First-principles data

Measurements on TaO (Fm-3m) find a volume of 10.81 Å³/atom (diffraction).
Q: What does r2SCAN meta-GGA give for tantalum monoxide in P4/nmm, #129?
A: The cell volume per atom is 11.5 Å3/atom.

Q: What does r2SCAN meta-GGA give for BaLi4Sb2 in R-3m?
A: The cell volume per atom is 24.8 Å3/atom.

Q: What does DFT-LDA give for 1T-hafnium ditelluride?
A: The cell volume per atom is 27.4 Å3/atom.

Q: What does DFT-LDA give for CoPd in Pmma (+3% biaxial strain in the (001) plane)?
A: The cell volume per atom is 12.7 Å3/atom.

Experiment gives unstrained MgTe (P63mc) a volume of 33.00 Å³/atom (diffraction).
Q: What does SCAN0 give for NiAs-type magnesium telluride in P63/mmc, #194 (uniaxial strain ∥ [1-100]: +0.5%)?
A: The cell volume per atom is 25.8 Å3/atom.

Task: estimate the PET-MAD-S 1.6 (machine-learned potential) result for InPd3Zn2 in P4/mmm, #123 (uniaxial strain ∥ [100]: -1.2%).
Answer: cell volume per atom 15.1 Å3/atom

Q: What does rev-vdW-DF2 give for Zr2Sn2S5Se3 in P3m1 (at 8 GPa)?
A: The cell volume per atom is 20.5 Å3/atom.

When VO2 (P42/mnm) is measured, the volume is 9.77 Å³/atom (diffraction).
Task: estimate the GGA-PBEsol result for tetragonal rutile vanadium dioxide.
Answer: cell volume per atom 9.6 Å3/atom

Task: estimate the MACE-MPA-0 (machine-learned potential) result for In2PSb in P-4m2 (at 3 GPa).
Answer: cell volume per atom 23.9 Å3/atom

When P2O3 (P21/m) is measured, the volume is 16.60 Å³/atom (diffraction).
Q: What does HSE06+D3 give for phosphorus trioxide in R3m, #160?
A: The cell volume per atom is 17.1 Å3/atom.

Task: estimate the GGA-PBEsol result for La4PdPt3Si4 in C2, #5 ((001) biaxial strain, ε = +2%).
Answer: cell volume per atom 22.0 Å3/atom

Task: estimate the PBEsol+D3(BJ) result for neon in Fm-3m, #225.
Answer: cell volume per atom 20.1 Å3/atom

Task: estimate the GGA-PBEsol result for MoPb2Ti3 in Cmmm, #65.
Answer: cell volume per atom 18.1 Å3/atom

Task: estimate the HSE06+D3 result for Ga3Se2S in P3m1 (at 8 GPa).
Answer: cell volume per atom 20.3 Å3/atom

Q: What does r2SCAN meta-GGA give for Re7V in P4/mmm, #123?
A: The cell volume per atom is 14.6 Å3/atom.

Measurements on unstrained CdTe (F-43m) find a volume of 34.01 Å³/atom (diffraction).
Q: What does vdW-DF3-opt2 give for B1 cadmium telluride ((111) biaxial strain, ε = -1.5%)?
A: The cell volume per atom is 27.3 Å3/atom.

Task: estimate the PET-OMat-S (machine-learned potential) result for CdSnSb2 in Pmn21.
Answer: cell volume per atom 36.5 Å3/atom

Q: What does PET-OMat-S (machine-learned potential) give for LiTe2Yb in R-3m, #166?
A: The cell volume per atom is 28.2 Å3/atom.

Q: What does r²SCAN+D3(BJ) give for HI2Sc in R3m, #160?
A: The cell volume per atom is 23.7 Å3/atom.

Q: What does GGA-PBEsol give for CdGa2 in I4/mmm?
A: The cell volume per atom is 19.0 Å3/atom.

Q: What does GGA-PBEsol give for Co8Nb3Pt in P3m1, #156 (pressure: 6 GPa)?
A: The cell volume per atom is 11.7 Å3/atom.

Q: What does GGA-PBEsol give for CdCu2La2 in Immm, #71?
A: The cell volume per atom is 22.6 Å3/atom.

In the lab, ZnS (R3m) shows a volume of 19.85 Å³/atom (15-layer polytype, diffraction).
Q: What does WC give for 15R-zinc sulphide?
A: The cell volume per atom is 19.2 Å3/atom.

Task: estimate the GGA-PBEsol result for Hg2Ge2SeS in Pmm2.
Answer: cell volume per atom 23.8 Å3/atom

Task: estimate the r²SCAN+D3(BJ) result for Mo3S3SeTe2 in Cm, #8.
Answer: cell volume per atom 20.9 Å3/atom

Task: estimate the EAM (force field) result for CoNi5Pd3Pt in Pm, #6 ((001) biaxial strain, ε = -1.5%).
Answer: cell volume per atom 12.4 Å3/atom

Task: estimate the r²SCAN+rVV10 result for GaIn3N3Sb in P3m1, #156.
Answer: cell volume per atom 18.4 Å3/atom

As measured, Nb5Si3 (I4/mcm) at ambient pressure has a volume of 16.03 Å³/atom (diffraction).
Q: What does GGA-PBEsol give for Nb5Si3 in I4/mcm (at 12 GPa)?
A: The cell volume per atom is 15.0 Å3/atom.

Task: estimate the EAM (force field) result for Co6NiPt in Pmm2, #25.
Answer: cell volume per atom 11.4 Å3/atom

Q: What does PET-MAD-S 1.6 (machine-learned potential) give for Li2NaS2Se2Ta in Fmm2, #42?
A: The cell volume per atom is 25.0 Å3/atom.

Task: estimate the HSE06 hybrid DFT result for CeCu2Ge2La in P-6m2, #187.
Answer: cell volume per atom 21.8 Å3/atom

Task: estimate the GGA-PBEsol result for As2Lu6Mn in P-62m, #189.
Answer: cell volume per atom 22.0 Å3/atom